Simulation summary

FeNi (R-3m) was studied in revTPSS, where its density of states within about 0.2 eV of the Fermi level equals 0.844 states/eV per atom, its mean Fermi velocity equals 3.653 10⁵ m/s, its spin polarisation near the Fermi level equals -61.22 % and its largest spin moment on one atom equals 2.536 μB. As measured, FeNi (alloy, Fm-3m) has an ordered moment of 2.6 μB (for Fe, neutron diffuse scattering).
Al6SiGe (No. 187) (under uniaxial strain of -1.5% in the [1-100] direction) was studied in PBE (remark: doubtful: the k-mesh, or the interpolation on it, may be too coarse), where its density of states within about 0.2 eV of the Fermi level equals 0.459 states/eV per atom.
Within WC, Hf2Au (I4/mmm) (+4.5% biaxial strain in the (001) plane, other dimensions held) is found to have a density of states within about 0.2 eV of the Fermi level of 0.462 states/eV per atom, a mean Fermi velocity of 3.980 10⁵ m/s, an energy relative to the unstrained cell of 72.62 meV/atom and a mean in-plane stress, positive in tension of 11.68 GPa.
CaPt5 (P6/mmm) (+1% biaxial strain in the (11-20) plane) was studied in PBEsol, where its density of states within about 0.2 eV of the Fermi level equals 0.594 states/eV per atom, its energy relative to the unstrained cell equals 3.926 meV/atom and its mean in-plane stress, positive in tension equals 3.562 GPa.
Within PBEsol, Nb (Fm-3m) is found to have a density of states within about 0.2 eV of the Fermi level of 1.505 states/eV per atom and a mean Fermi velocity of 5.094 10⁵ m/s.
ZrTa2Ge2Si4 (No. 5) was studied in LDA, where its density of states within about 0.2 eV of the Fermi level equals 0.232 states/eV per atom.
W2SiGe3 (Amm2) was studied in r2SCAN, where its density of states within about 0.2 eV of the Fermi level equals 0.183 states/eV per atom.
PtGe (P63/mmc) was studied in PBE, where its density of states within about 0.2 eV of the Fermi level equals 0.464 states/eV per atom, its mean Fermi velocity equals 7.682 10⁵ m/s and its energy relative to the Pnma structure equals 34.88 meV/atom.
cubic Laves phase SrAl2 was studied in PBE (remark: doubtful), where its density of states within about 0.2 eV of the Fermi level equals 0.493 states/eV per atom.
Within PBE+D3(BJ), AuInSbCl (No. 31) is found to have a density of states within about 0.2 eV of the Fermi level of 0.372 states/eV per atom.
B2 RuAl was studied in WC+SOC, where its density of states within about 0.2 eV of the Fermi level equals 0.770 states/eV per atom and its mean Fermi velocity equals 5.592 10⁵ m/s.
B2 TiRu (No. 221) (+1.6% equibiaxial strain in (110)) was studied in PBE, where its density of states within about 0.2 eV of the Fermi level equals 0.277 states/eV per atom, its mean Fermi velocity equals 6.171 10⁵ m/s, its energy relative to the unstrained cell equals 7.717 meV/atom and its mean in-plane stress, positive in tension equals 5.210 GPa.
Within vdW-DF-cx, SiTa (I-4m2) is found to have a density of states within about 0.2 eV of the Fermi level of 0.501 states/eV per atom.
Ni2Zn2BiAs (nickel zinc bismuth arsenide) (No. 99) was studied in r2SCAN, where its density of states within about 0.2 eV of the Fermi level equals 0.415 states/eV per atom.
Within PBEsol, Si5Ge3Sn2 (No. 160) (under an applied pressure of 2 GPa) is found to have a density of states within about 0.2 eV of the Fermi level of 0.202 states/eV per atom.
Within PBE, ZrTaSiGe (No. 47) is found to have a density of states within about 0.2 eV of the Fermi level of 0.468 states/eV per atom.
Within PBE, Sc2AlP3 (scandium aluminum phosphide) (No. 71) is found to have a density of states within about 0.2 eV of the Fermi level of 0.131 states/eV per atom.
SnSi9 (tin silicide) (No. 160) (cell parameters taken from GeSi9) was studied in PBE, where its density of states within about 0.2 eV of the Fermi level equals 0.080 states/eV per atom.
Fe6GeSi (No. 123) (+2% equibiaxial strain in (001)) was studied in PW91, where its density of states within about 0.2 eV of the Fermi level equals 0.759 states/eV per atom, its spin polarisation near the Fermi level equals -60.96 % and its largest spin moment on one atom equals 2.307 μB.
TaNbN2 (tantalum niobium nitride) (No. 164) was studied in PW91, where its density of states within about 0.2 eV of the Fermi level equals 0.496 states/eV per atom.
RbYAl8 intermetallic (No. 12) was studied in LDA, where its density of states within about 0.2 eV of the Fermi level equals 0.274 states/eV per atom.
Within LDA, TiCu (Amm2) (-3% uniaxial strain along [100], other dimensions held) is found to have a density of states within about 0.2 eV of the Fermi level of 0.930 states/eV per atom, an energy relative to the unstrained cell of 8.076 meV/atom and a uniaxial stress, positive in tension of -6.685 GPa.
Sr3Ga intermetallic (No. 225) was studied in PBEsol, where its density of states within about 0.2 eV of the Fermi level equals 0.815 states/eV per atom, its mean Fermi velocity equals 3.377 10⁵ m/s, its shear modulus (Hill average) equals 5.65 GPa, its Young's modulus (Hill average) equals 15.32 GPa, its elastic constant C11 equals 19.89 GPa and its elastic constant C12 equals 16.47 GPa.
Pt2Co2GeSi3 (No. 6) was studied in PBEsol, where its density of states within about 0.2 eV of the Fermi level equals 0.219 states/eV per atom.
Within r2SCAN, CrTaC2 (P4/mmm) is found to have a density of states within about 0.2 eV of the Fermi level of 0.211 states/eV per atom, a mean Fermi velocity of 5.981 10⁵ m/s, a spin polarisation near the Fermi level of 21.57 %, a shear modulus (Hill average) of 202.1 GPa, a Young's modulus (Hill average) of 491.2 GPa and an elastic constant C11 of 570.5 GPa.
Within PBEsol+D3, CuGaS2 (P4/mmm) (-2.4% uniaxial strain along [001]) is found to have a density of states within about 0.2 eV of the Fermi level of 0.365 states/eV per atom and a mean Fermi velocity of 7.053 10⁵ m/s.
Within PBEsol, ZnSe (zinc selenide) (No. 194) is found to have a density of states within about 0.2 eV of the Fermi level of 0.158 states/eV per atom and a mean Fermi velocity of 3.563 10⁵ m/s.
NbMn2Al (Fm-3m) (+0.5% biaxial strain in the (001) plane) was studied in PBEsol, where its density of states within about 0.2 eV of the Fermi level equals 0.774 states/eV per atom, its mean Fermi velocity equals 2.260 10⁵ m/s, its spin polarisation near the Fermi level equals -96.45 % and its largest spin moment on one atom equals 1.143 μB.
ZrWN2 (zirconium tungsten nitride) (No. 123) (under an applied pressure of 4.5 GPa) was studied in LAK, where its density of states within about 0.2 eV of the Fermi level equals 0.472 states/eV per atom and its mean Fermi velocity equals 6.330 10⁵ m/s.
Within optB88-vdW, Hf3Nb3C4 (P3m1) (at 7.5 GPa) is found to have a density of states within about 0.2 eV of the Fermi level of 0.497 states/eV per atom.
Within PBEsol, RuIrNi intermetallic (No. 107) (cell parameters taken from RuCoNi) is found to have a density of states within about 0.2 eV of the Fermi level of 1.157 states/eV per atom, a mean Fermi velocity of 4.192 10⁵ m/s, a Drude plasma energy (mean over directions) of 7.808 eV, a Drude plasma energy (in the basal plane) of 8.271 eV, a Drude plasma energy (along c) of 6.788 eV and a resistivity times mean free path, ρλ (mean over directions) of 4.225 10⁻¹⁶ Ω m².
Within PBE, Li2F (lithium fluoride) (No. 164) (under uniaxial strain of -1.6% in the [11-20] direction) (remark: doubtful) is found to have a density of states within about 0.2 eV of the Fermi level of 0.135 states/eV per atom.